Simulation summary

ScGeTe3 [P21/m], sheet, 2 layers; TM; work function Φ 5.30 eV
PbBPO5 [P3121], neutral P interstitial, 24-atom cell; HSE06; calculated widest DOS gap near the Fermi level EF 2.229 eV; calculated energy of the lowest unoccupied state relative to the highest occupied state 2.229 eV; total spin moment per cell 1 Bohr magnetons; max. atomic spin moment ms 0.139 Bohr magnetons
BeZn3Te4 [I-42m], (100) surface, 8.9 Å film; r²SCAN+D3(BJ); surface energy σ 1.07 J m-2
monoclinic KMnF3 [P2_1/m]; HSE06 (remark: not the ground state); max. atomic spin moment ms 4.455 Bohr magnetons; vs measured: KMnF3 (Pnma): ordered moment = 4.8 μB (for Mn, 10 K, neutron powder diffraction)
Ca2ZnN2 [I4/mmm]; HSE06@PBE; calculated energy gap 1.84 eV; vs measured: band gap = 1.6 eV (crystalline Ca2ZnN2, powder)
monoclinic ordered Mg0.25Cd0.5Zn0.25Te [Pm], substitutional antimony on the zinc site (SbZn), 1 in 4; PBEsol (remark: doubtful); ΔE_sub 2.12 eV
tetragonal LaRuGeSi2 [I4mm], substitutional strontium on the lanthanum site (SrLa), 1 in 9; r2SCAN; near-Fermi-level density of states (DOS, window half-width ≈ 0.4 eV) 0.364 states/eV per atom
tetragonal TiCrN [P4/nmm], neutral vacant nitrogen site (VN), 24-atom cell, from the pure elements; PBEsol; E_form 3.25 eV
CaZnIn4, thin film exposing the (110) face, about 13 Å thick (on the ordered crystal's own axes), with Sr for the outermost Ca; r2SCAN; work function Φ 3.36 eV
triclinic Zr6B2CS3 [P-1], substitutional bromine on the sulfur site (BrS) (site 1 of 2), 1 in 9; PBEsol; near-Fermi-level density of states (DOS, window half-width ≈ 0.4 eV) 0.340 states/eV per atom
Mn11Si5 [Pm-3m], As substituting for Si (site 1 of 3), 1 in 10; r2SCAN (remark: doubtful: the cells may be in different spin or electronic states, so their differences needn't come from the stated change); ΔE_sub 0.25 eV
trigonal KNaPH [P3m1]; MACE-MPA-0 (machine-learned potential); C44 5.36 GPa; isotropic Poisson ratio (VRH) 0.302; polycrystalline longitudinal elastic wave velocity vl 4.350 km s⁻¹; polycrystalline transverse sound velocity 2.317 km s⁻¹; elastic Debye temperature θD 271.3 K
cubic KTaO3, substitutional magnesium on the potassium site (MgK), 1 in 8; r2SCAN (remark: doubtful: the cell's symmetry or starting geometry may have kept it from a lower structure); ΔE_sub 1.67 eV
tetragonal IrNi3CuAl5 [P4mm], (110) facet, 6.2 Å film; r2SCAN; nearest-neighbor distance averaged over all atoms 2.469 angstrom; distance between the top and bottom atomic planes of the slab 4.533 angstrom; closest atom–atom distance 2.366 angstrom
orthorhombic MnFe3PtPd [Pmm2], (110) facet, 4.3 Å film; HSE06 (remark: doubtful: it includes the strain energy of another functional's geometry); surface energy σ 1.57 J m-2
AuAsTe [Pca21], neutral Te vacancy, 24-atom cell, from the pure elements; rev-vdW-DF2 (remark: doubtful: it includes the strain energy of another functional's geometry); E_form 1.97 eV